[r²SCAN+rVV10] film of trigonal MgCl2 (0001) on orthorhombic InS (101): work of separation = 0.263 J/m², shortest distance across = 3.39 Å, interface dipole = -0.406 eV
[r²SCAN] Zr2MoIn (P4/mmm): formation energy = -0.28 eV/atom
[r²SCAN+rVV10] ZrO2 (111) (baddeleyite structure)/K (110) interface: spacing = 2.04 Å
[r²SCAN+rVV10] film of tetragonal TaNi2 (110) on cubic ScB12 (111): work of separation = 5.71 J/m², shortest distance across = 2.05 Å, contact potential = -1.19 eV
[r²SCAN+rVV10 with HSE06 band edges] Ti (10-10)/WSSe monolayer (S side down) contact (remark: the sheet didn't stay whole; this method failed a lab check: a barrier's change between two contacts, against spectra): electron barrier = 1.06 eV, hole barrier = 0.873 eV
[HSE06 with spin–orbit coupling] Ga0.4375In0.5625P/Ga0.5In0.5P heterojunction grown on GaAs(110): electron barrier from the first layer into the second = 0.0580 eV, hole barrier from the first layer into the second = 0.0368 eV, calculated first layer's gap = 1.85 eV, calculated second layer's gap = 1.95 eV
[r²SCAN+rVV10] P-3m1 MgCl2(0001) on Fm-3m Mg2Sn(111): work of separation = 0.174 J/m², shortest distance across = 3.24 Å, interface dipole = -0.446 eV
[r²SCAN+rVV10 with HSE06 band edges] Rh (100)/MoSSe monolayer (S side down) contact (remark: this method failed a lab check: a barrier's change between two contacts, against spectra): electron barrier = 0.767 eV, hole barrier = 1.18 eV
[r²SCAN+rVV10] film of cubic Ca (111) on cubic BAs (111)B: shortest distance across = 2.99 Å
[r²SCAN] CuAu I: formation energy = -0.06 eV/atom [experiment: formation enthalpy -18 kJ/mol (at 320 K, by liquid tin solution calorimetry)]
[r²SCAN+rVV10] film of cubic SiGe (110) on rhombohedral KNdS2 (10-11): work of separation = 0.855 J/m², shortest distance across = 2.18 Å, interface dipole = 2.12 eV
[r²SCAN+rVV10] Ga (010)/PtSe2 monolayer contact: unrelaxed work of separation = 0.878 J/m², spacing = 2.38 Å, work function of the contact = 4.87 eV, change of vacuum level on adding the sheet = -0.0196 eV
[r²SCAN+rVV10] P-4m2 AlInP2(100) [zincblende (110)] on Pm-3m CsCl(110): work of separation = 0.420 J/m², shortest distance across = 3.03 Å, interface dipole = 2.16 eV
[r²SCAN+rVV10 with HSE06 band edges] P21 HfZrO4(001) [ferroelectric hafnia (100)] on C2/c BiVO4(010): valence offset (film less substrate) = -0.911 eV, conduction offset (film less substrate) = 1.67 eV
[a dielectric-dependent hybrid with spin–orbit coupling] β-Ga0.75Al1.25O3/β-AlGaO3 heterojunction grown on β-AlGaO3(−201) (remark: this method failed a lab check: barrier for holes): hole barrier from the first layer into the second = -0.0984 eV
[r²SCAN+rVV10 with HSE06 band edges] WSeTe/MoTeSe van der Waals heterostructure (remark: this method failed a lab check: barrier for holes): hole barrier from the lower sheet into the upper = -1.01 eV